Simulation summary

Within HSE06@PBE, a (100) slab of AlGa<sub>2</sub>P<sub>3</sub> [Imm2] (thickness t = 11.7 Å) is found to have a calculated direct gap E<sub>g</sub>,dir of 2.250 eV. Within r2SCAN+rVV10, Sn<sub>4</sub>SiGe<sub>3</sub>O<sub>16</sub> [Imm2] is found to have a directional harmonic mean hole mass ⟨1/m<sub>h</sub>*⟩⁻¹ of 1.430 m0. A (110) slab of AlZnIr<sub>4</sub>B<sub>4</sub> [C2/m] (thickness t = 8.5 Å) was studied in DFT-PBEsol, where its ⟨d<sub>NN</sub>⟩ equals 2.158 Å, its slab thickness between the outermost nuclei equals 7.708 Å and its shortest interatomic distance d<sub>min</sub> equals 1.950 Å. Experimentally, Mo0.5W0.5Se2 (monolayer, P63/mmc) has an optical gap of 1.57 eV (monolayer, 300 K, photoluminescence). Within vdW-DF-cx, MoWSe<sub>4</sub> [P-3m1] is found to have a calculated maximum bandgap in the neighbourhood of the Fermi energy of 0.793 eV and a calculated ε(lowest unoccupied) − ε(highest occupied) of 0.793 eV. Within DFT (LDA), the neutral Cu<sub>i</sub> defect in SnMgSb<sub>2</sub> [R3m] (28-atom supercell, referenced to the pure elements) (remark: doubtful: it includes the strain energy of another functional's geometry) is found to have a defect formation enthalpy ΔH<sub>f</sub> of 0.3 eV. A (010) slab of HgP<sub>4</sub> [P2<sub>1</sub>/c] (thickness t = 15.6 Å) was studied in LAK, where its electron affinity equals 4.3 eV. A (11-20) slab of Al<sub>5</sub>P<sub>3</sub>As<sub>2</sub> [R3m] (thickness t = 3.9 Å) was studied in DFT-PBE, where its electron affinity equals 3.8 eV. Within DFT-r2SCAN, TaNb3P4 [Pmm2] is found to have an electronic DOS in a window of about ±0.4 eV centered on the Fermi energy of 0.274 states/eV per atom. A (111) film of YIn3 (about 10 Å thick, with Tl for the outermost In) was studied in r2SCAN+rVV10 (remark: doubtful), where its electronic DOS in a window of about ±0.2 eV centered on the Fermi energy equals 0.513 states/eV per atom. N substituting for O (site 1 of 2) in HfZrSi2O8 [I-4] (1 in 16) was studied in DFT-PBE, where its total magnetization of the cell equals 1 μB. Within DFT-PBEsol, the neutral Sb<sub>As</sub> defect in Al<sub>2</sub>Ga<sub>3</sub>As<sub>2</sub>Sb<sub>3</sub> [Cm] (cell size N<sub>atoms</sub> = 30) is found to have an average outward displacement of the defect's nearest neighbors of 0.140 Å and a largest displacement of a host atom of 0.156 Å. A (110) slab of CsCl-type RhMg (thickness t = 8.7 Å) was studied in DFT-PBEsol, where its ⟨d<sub>NN</sub>⟩ equals 2.643 Å, its slab thickness between the outermost nuclei equals 6.835 Å and its shortest interatomic distance d<sub>min</sub> equals 2.606 Å. Within DFT-PBEsol, the (11-20) surface of SnSi3 [R3m] (8.1 Å film, hydrogen-capped) is found to have an electron affinity of 3.6 eV. Within DFT (LDA), the (001) surface of rock-salt InN [Fm-3m] (4.7 Å film) (remark: doubtful) is found to have an E<sub>vac</sub> − E<sub>F</sub> of 4.6 eV. In experiments on TiO2 (P42/mnm), the ionisation energy is 7.57 eV (single crystal, (001) face, UPS work function plus XPS valence-band edge). A (001) slab of titanium dioxide(B) [C2/m] (thickness t = 18.8 Å) was studied in DFT-PBEsol, where its E<sub>vac</sub> − E<sub>VBM</sub> equals 7.0 eV. Within r2SCAN+SOC, the As<sub>Si</sub> defect (site 1 of 3) in Ni<sub>6</sub>Pt<sub>2</sub>GeSi<sub>3</sub> [Pm] (substituted fraction x = 1/6) is found to have an electronic DOS in a window of about ±0.4 eV centered on the Fermi energy of 0.323 states/eV per atom. Within DFT-PBEsol, the (100) surface of PtGeSe [Pca21] (12.0 Å film) is found to have a surface energy γ of 1.2 J/m^2. Within SCAN, Ni<sub>3</sub>Co<sub>2</sub>Fe<sub>3</sub> [P-4m2] (remark: doubtful: it includes the strain energy of another functional's geometry) is found to have an enthalpy of formation of -0.1 eV atom⁻¹. The Si<sub>Al</sub> defect in AlB<sub>2</sub>P<sub>3</sub> [P3m1] (substituted fraction x = 1/4) was studied in optB88-vdW (remark: doubtful: it includes the strain energy of another functional's geometry), where its substitution energy E<sub>sub</sub> equals 1.1 eV. Within Stillinger-Weber (force field), HgCdSTe [R3m] (remark: without LO-TO splitting) is found to have a highest phonon wavenumber at q = 0 (without LO–TO splitting) of 328 cm-1. A sheet of Mo4Se4Te3S was studied in DFT-PBEsol, where its electronic DOS in a window of about ±0.4 eV centered on the Fermi energy equals 0.297 states/eV per atom. The (11-20) surface of LaY [P-6m2] (7.2 Å film) was studied in DFT-PBEsol, where its electronic DOS in a window of about ±0.2 eV centered on the Fermi energy equals 1.645 states/eV per atom. Within DFT-PBE, Sn substituting for Al (site 2 of 2) in InGaAl2N4 [I-4] (1 in 8) is found to have a lattice parameter a of 4.661 Å, a c-axis length of 9.219 Å, a mean dopant-site bond length (CN = 4) of 2.111 Å and an atomic volume change ΔΩ/Ω<sub>0</sub> of 3.442 %. Within DFT-PBE, a (100) slab of MoWGe<sub>2</sub>Si<sub>2</sub> [Cmmm] (thickness t = 9.3 Å) is found to have a ⟨d<sub>NN</sub>⟩ of 2.565 Å, a slab thickness between the outermost nuclei of 7.378 Å and a shortest interatomic distance d<sub>min</sub> of 2.488 Å. Experimentally, bulk SiC (cubic, F-43m) has a smallest direct gap of 6.0 eV (300 K). Within HSE06@PBE, the (10-10) surface of 2H-SiC [P63mc] (10.7 Å film, hydrogen-capped) is found to have a calculated direct gap E<sub>g</sub>,dir of 4.061 eV. Within DFT-HSE06, the neutral Ge<sub>Sb</sub> defect (site 2 of 2) in a sheet of GeSb<sub>2</sub>Se<sub>4</sub> (cell size N<sub>atoms</sub> = 28) (remark: doubtful) is found to have a total magnetization of the cell of 1 μB. PbCdS2 [Pmn21] was studied in PET-MAD-S 1.6 (machine-learned potential), where its enthalpy of formation equals -0.7 eV atom⁻¹. Within DFT-PBEsol, a (11-20) slab of anti-CdI2-type tantalum hemicarbide (thickness t = 7.7 Å) is found to have a ⟨d<sub>NN</sub>⟩ of 2.120 Å, a slab thickness between the outermost nuclei of 6.081 Å and a shortest interatomic distance d<sub>min</sub> of 2.093 Å. Within HSE06@PBE, a neutral In-on-Al antisite (site 1 of 3) in InGa2Al3N6 [P3m1] (36-atom cell) is found to have a calculated maximum bandgap in the neighbourhood of the Fermi energy of 2.155 eV and a calculated ε(lowest unoccupied) − ε(highest occupied) of 2.155 eV. Pb2FeTaO6 [Fm-3m] was studied in DFT-PBEsol (remark: not the ground state), where its enthalpy of formation equals -1.8 eV atom⁻¹. Within PET-OMat-S (machine-learned potential), SnGeC<sub>2</sub>Si<sub>8</sub> [Cm] is found to have an enthalpy of formation of 0.3 eV atom⁻¹. Measurements on Pt (Fm-3m) find a mean surface energy of 2.28 J/m² (solid at melting point). Within EAM (force field), the (110) surface of Pt [Fm-3m] (20.8 Å film) is found to have a surface energy γ of 1.8 J/m^2.